formula; space group; case; theory; calculated Eg [eV]; experiment
In4PAsSb2; P-42m; -; GGA-PBEsol; 0.00; -
Ga2AlSb3; Pmm2; -; PBE0; 1.58; -
TiNb2Fe2Pd; I4mm; -; r²SCAN; 0.00; -
TaAsO5; P4/nmm; -; optPBE-vdW; 3.48; -
PdPtS2; I4122; -; LDA; 0.00; -
RbTaN2; R-3m; -; PBE0@PBE; 2.64; RbTaN2 (Pbca): band gap = 2.5 eV (powder, diffuse reflectance)
Hf2PtNiGe2; R3m; -; HSE; 1.03; -
diindium trioxide; C2/m; +3% uniaxial strain along [100], other dimensions held; optB86b-vdW; 0.52; unstrained In2O3 (bixbyite, Ia-3): band gap = 2.9 eV (direct)